Calculated properties

cubic CuBaAs (space group #198) by DFT (PBEsol) -> calculated maximum gap around the Fermi energy 0.719 eV, calculated energy gap between occupied and unoccupied states 0.719 eV
tetragonal YGe2TaO8 (space group #82) by DD-r2SCANH -> calculated maximum gap around the Fermi energy 5.704 eV, calculated energy gap between occupied and unoccupied states 5.704 eV
chalcopyrite CuGaTe2 (space group I-42d), Zn substituting for Cu, 1 in 10 by HSE06 hybrid DFT -> calculated maximum gap around the Fermi energy 1.174 eV, calculated energy gap between occupied and unoccupied states 0.000 eV; vs experiment: undoped CuGaTe2 (I-42d): band gap = 1.2 eV
orthorhombic Ga2Ca2O5 (space group #46) by TASK -> calculated maximum gap around the Fermi energy 4.093 eV, calculated energy gap between occupied and unoccupied states 4.093 eV
WZ gallium monoarsenide, Rh_Ga defect, site fraction 1/24 by HSE06 hybrid DFT -> calculated maximum gap around the Fermi energy 0.617 eV, calculated energy gap between occupied and unoccupied states 0.617 eV; vs experiment: GaAs (phase not stated): band gap = 1.43 eV (low-temperature grown)
triclinic CuMg2As2O8 (space group #2) by HSE06 hybrid DFT -> calculated maximum gap around the Fermi energy 4.137 eV, calculated energy gap between occupied and unoccupied states 4.137 eV, maximum site-projected spin moment 0.770 μB
Mg3Nb6O11 (space group P-3m1), Cr substituting for Mg (6-fold site), 1 in 6 by DD-RSH-CAM -> calculated maximum gap around the Fermi energy 0.678 eV, calculated energy gap between occupied and unoccupied states 0.000 eV, maximum site-projected spin moment 2.911 μB
chalcopyrite silver thioaluminate (space group #122) by optB88-vdW -> calculated maximum gap around the Fermi energy 1.953 eV, calculated energy gap between occupied and unoccupied states 1.953 eV; vs experiment: band gap = 3.13 eV (single crystal, room-temperature gap)
orthorhombic HgBa2S3 (space group #62), neutral V_S defect (site 3 of 3), 48 atoms per supercell by HSE06 hybrid DFT -> calculated maximum gap around the Fermi energy 2.064 eV, calculated energy gap between occupied and unoccupied states 2.064 eV
monoclinic Zn4Mg2S5Se (space group #8) by DFT (PBEsol) -> calculated maximum gap around the Fermi energy 2.063 eV, calculated energy gap between occupied and unoccupied states 2.063 eV
tetragonal ZnHgCd2S4 (space group #82), neutral Zn_Hg defect, 32 atoms per supercell by DFT (PBEsol) -> calculated maximum gap around the Fermi energy 0.858 eV, calculated energy gap between occupied and unoccupied states 0.858 eV
tetragonal Al2CuAsSe2 (space group #119), Bi_Se defect, site fraction 1/10 by HSE06 hybrid DFT (remark: doubtful) -> calculated maximum gap around the Fermi energy 0.761 eV